{"formula": "Al4CaNi2Sc", "sg": "Amm2", "xc": "DFT (r2SCAN)", "formation enthalpy [eV/atom]": -0.56}
{"formula": "(100) Ag2CaGaS4 surface", "sg": "I-42m", "case": "film 13.6 angstroms in thickness", "xc": "DFT (r2SCAN)", "D(E) averaged from about 0.2 eV below to about 0.2 eV above EF [states/eV per atom]": 0.370}
{"formula": "(100) CaRhSb2 surface", "sg": "P4/nmm", "case": "film 10.8 angstroms in thickness", "xc": "DFT (LDA)", "remark": "doubtful", "D(E) averaged from about 0.2 eV below to about 0.2 eV above EF [states/eV per atom]": 0.508}
{"formula": "Hf3Mn4Ta", "sg": "P4/mmm", "case": "Nb-for-Ta substitution, 1-in-4 replacement", "xc": "r2SCAN+rVV10", "D(E) averaged from about 0.4 eV below to about 0.4 eV above EF [states/eV per atom]": 0.873, "spin polarization around the Fermi energy [%]": -60.87, "total magnetization of the cell [μB]": 9.264, "largest single-site spin moment (m_max) [μB]": 1.555}
{"formula": "cubic spinel CuO4Rh2", "xc": "DFT (r2SCAN)", "D(E) averaged from about 0.4 eV below to about 0.4 eV above EF [states/eV per atom]": 0.685, "spin polarization around the Fermi energy [%]": -45.90, "largest single-site spin moment (m_max) [μB]": 0.370, "lab value": "CuO4Rh2 (I41/amd): ordered moment 0.56 μB (for Cu, reduced by quantum fluctuations, at 4 K, by neutron diffraction, on a powder)"}
{"formula": "Bi3In3Zr10", "sg": "P-62m", "case": "neutral interstitial N atom, 32-atom supercell", "xc": "r2SCAN+SOC", "D(E) averaged from about 0.4 eV below to about 0.4 eV above EF [states/eV per atom]": 0.635}
{"formula": "BaGa5", "case": "(10-10)-oriented slab, thickness ≈ 8 Å, Au substituted for the outermost Ga", "xc": "rMS-RPBEl", "work function [eV]": 3.68}
{"formula": "PbSnS2", "sg": "P-1", "case": "neutral Sn vacancy, 32-atom cell, from the pure elements", "xc": "vdW-DF-cx", "remark": "doubtful: it includes the strain energy of another functional's geometry", "formation enthalpy [eV]": 1.99}
{"formula": "MgY2", "sg": "P4/mmm", "case": "Ca-for-Y substitution (13-fold site), 1-in-16 replacement", "xc": "DFT (r2SCAN)", "D(E) averaged from about 0.4 eV below to about 0.4 eV above EF [states/eV per atom]": 1.219}
{"formula": "Ag3Sn", "sg": "Cmcm", "xc": "hybrid DFT (HSE06)", "atomic volume [Å³/atom]": 19.6, "lab value": "Ag3Sn (Pmmn): volume 18.49 Å³/atom (diffraction)"}
{"formula": "Rb4BeP2", "case": "(11-20) film, about 9 Å thick (on the ordered crystal's own axes)", "xc": "DFT (PBEsol)", "ionisation energy [eV]": 2.55}
{"formula": "Hg4STe6Zn3", "sg": "Cm", "xc": "Stillinger-Weber (force field)", "bulk modulus B [GPa]": 50}
{"formula": "Ga5InP6", "sg": "R3", "case": "neutral vacant P site (site 1 of 4), 24-atom supercell", "xc": "DFT (r2SCAN)", "average outward movement of the atoms coordinating the defect site [Å]": -0.168, "maximum host-atom displacement Δr_max [Å]": 0.834}
{"formula": "Sr3Ca2Sb3", "sg": "P63/mcm", "case": "neutral Sb vacancy, 32-atom cell, from the pure elements", "xc": "r2SCAN-L", "remark": "doubtful: it includes the strain energy of another functional's geometry", "formation enthalpy [eV]": 3.44}
{"formula": "Y4SbAsSe2", "sg": "P2/m", "case": "neutral As-on-Se antisite (site 1 of 2), 32-atom cell", "xc": "HSE12", "D(E) averaged from about 0.4 eV below to about 0.4 eV above EF [states/eV per atom]": 0.258}
{"formula": "NaCl-type AsIn", "xc": "PET-MAD-S 1.6 (machine-learned potential)", "atomic volume [Å³/atom]": 23.0, "lab value": "AsIn (F-43m): volume 27.79 Å³/atom (diffraction)"}
{"formula": "IrNi3Ru4", "sg": "P2/m", "xc": "hybrid DFT (HSE06)", "atomic volume [Å³/atom]": 12.5}
{"formula": "(110) NbRu3TaTi surface", "sg": "P4mm", "case": "film 8.6 angstroms in thickness", "xc": "DFT (r2SCAN)", "work function [eV]": 4.68}
{"formula": "USiSe", "sg": "I4/mmm", "case": "(100) surface, 3.9 Å film", "xc": "DFT (PBEsol)", "total magnetic moment per atom [Bohr magnetons per atom]": 0.62}
{"formula": "Ba2O6RuTi", "sg": "I4/mmm", "case": "La-for-Ba substitution, 1-in-6 replacement", "xc": "DFT (r2SCAN)", "D(E) averaged from about 0.4 eV below to about 0.4 eV above EF [states/eV per atom]": 0.222, "spin polarization around the Fermi energy [%]": -95.67, "total magnetization of the cell [μB]": 5, "largest single-site spin moment (m_max) [μB]": 1.111}
{"formula": "Ge2Si", "sg": "P2_1", "case": "neutral vacant Ge site (site 4 of 4), 24-atom supercell", "xc": "mBEEF", "computed highest occupied to lowest unoccupied eigenvalue gap [eV]": 0.000}
{"formula": "Sn3Sb2As", "sg": "I4/mmm", "case": "neutral Sb vacancy, 30-atom cell, from the pure elements", "xc": "r2SCAN+D3(BJ)-ATM+SOC", "remark": "doubtful: it includes the strain energy of another functional's geometry", "formation enthalpy [eV]": 1.04}
{"formula": "V3Mo", "sg": "Fm-3m", "xc": "mBEEF", "D(E) averaged from about 0.4 eV below to about 0.4 eV above EF [states/eV per atom]": 1.396}
{"formula": "Y5Nb2O12", "sg": "C2/m", "xc": "DFT (r2SCAN)", "formation enthalpy [eV/atom]": -3.65}